We ran DFT (PBEsol) on Ag2CdSnSTe3 (Cc, monoclinic) and found that its average volume per atom is 30.2 Å^3/atom. We ran DFT (PBEsol) on VCoGe (F-43m) and found that its average volume per atom is 13.5 Å^3/atom. We ran PET-MAD-S 1.6+D3(BJ) (machine-learned potential) on Ca3AsBrCl2 (P4/mmm) and found that its average volume per atom is 27.5 Å^3/atom. When Rb4HfS4 (I-42m, tetragonal) (at 4 gigapascals) is calculated with PET-OMat-S (machine-learned potential), the average volume per atom is 33.7 Å^3/atom. We ran SCAN on AgHgAl2O4 (P-6m2) and found that its average volume per atom is 11.5 Å^3/atom. We ran EAM (force field) on Co2Al3 (P-3m1, trigonal) and found that its average volume per atom is 15.5 Å^3/atom. We ran GFN1-xTB (tight binding) on GaAlPAs (Pmm2, orthorhombic) (biaxial ε∥ = -2%, (001) plane) and found that its average volume per atom is 21.8 Å^3/atom. We ran PBEsol+U on anatase TiO2 (I41/amd, tetragonal) (biaxial ε∥ = +1%, (001) plane) and found that its average volume per atom is 11.7 Å^3/atom. Measurements on unstrained TiO2 (I41/amd) find a volume of 11.36 Å³/atom (diffraction). We ran DFT-LDA on AlGa3S4I4 (Cm, monoclinic) and found that its average volume per atom is 27.4 Å^3/atom. We ran DFT (PBEsol) on Sr2ZrPt3Sb4 (P-4m2, tetragonal) (biaxial ε∥ = +1.2%, (001) plane) and found that its average volume per atom is 24.1 Å^3/atom. We ran DFT (PBEsol) on tetragonal SrRuO3 (I4/mcm, tetragonal) and found that its average volume per atom is 11.9 Å^3/atom. As measured, SrRuO3 (Pnma) has a volume of 12.08 Å³/atom (diffraction). We ran MACE-MPA-0 (machine-learned potential) on Ni2Se3 (R-3, rhombohedral) and found that its average volume per atom is 17.8 Å^3/atom.